Computed values

RuSrTeO6 (space group P312) / DFT (PBEsol) / compression modulus 101 GPa
Ca3Al3Ge2NbO14 (space group P321), fixed Ca3Al3Si2NbO14 cell / DFT (PBEsol) / compression modulus 122 GPa
LaHg2Cd (space group Fm-3m) / DFT (PBEsol) / compression modulus 69 GPa
CuPdZr2 (space group P4/mmm) / DFT (PBEsol) / compression modulus 142 GPa
Cd2Hg3Te5 (space group R3m) / Stillinger-Weber (force field) / compression modulus 42 GPa
Al6N5Sb (space group R3) / DFT (PBEsol) / compression modulus 144 GPa
ZnCdK2F6 (space group Fm-3m) / optB88-vdW (remark: doubtful: the differences between the cells may be largely numerical noise or rounding) / compression modulus 67 GPa
Ti2WGe3 (space group Amm2) / PET-OMat-S (machine-learned potential) / compression modulus 131 GPa
C6Br6 (space group P21/c) / rVV10 / compression modulus 17 GPa [measured: bulk modulus 9.1 GPa (experimental value quoted from Vaidya and Kennedy 1971)]
Zn5Mg2STe6 (space group Cm) / PET-MAD-S 1.6 (machine-learned potential) / compression modulus 45 GPa
TiW3Zr2C6 (space group P4mm) / PET-OMat-S (machine-learned potential) / compression modulus 279 GPa
molybdenum tetraboride (space group Immm) / hybrid DFT (HSE06) / compression modulus 300 GPa
In2ScKBr6 (space group R3) / PET-OMat-S (machine-learned potential) / compression modulus 12 GPa
TiMgBr6 (space group R-3) / DFT (r2SCAN) / compression modulus 26 GPa
GaYGe (space group P63/mmc) / DFT (PBEsol) / compression modulus 80 GPa
CuIrO4 (space group Cmmm) / DFT (PBEsol) (remark: doubtful) / compression modulus 184 GPa
Li2Ge2S3 (space group C2/m) / PET-MAD-S 1.6 (machine-learned potential) / compression modulus 25 GPa
ZnMnMg (space group P4/nmm) / DFT (PBEsol) / compression modulus 89 GPa
VNbLi2S4 (space group P-6m2) / DFT (PBEsol) / compression modulus 88 GPa
Fe2LaGe (space group P63/mmc) / DFT (PBEsol) / compression modulus 104 GPa
L10 RhV / hybrid DFT (HSE06) / compression modulus 267 GPa
B1 cadmium oxide / DFT (PBEsol) / compression modulus 146 GPa [measured: bulk modulus 148 GPa (monteponite, isothermal)]
W8Ta2Al (space group C2/m) / PET-MAD-S 1.6 (machine-learned potential) / compression modulus 207 GPa
Cu4Ni3Ir (space group Cmm2) / MACE-MPA-0 (machine-learned potential) / compression modulus 170 GPa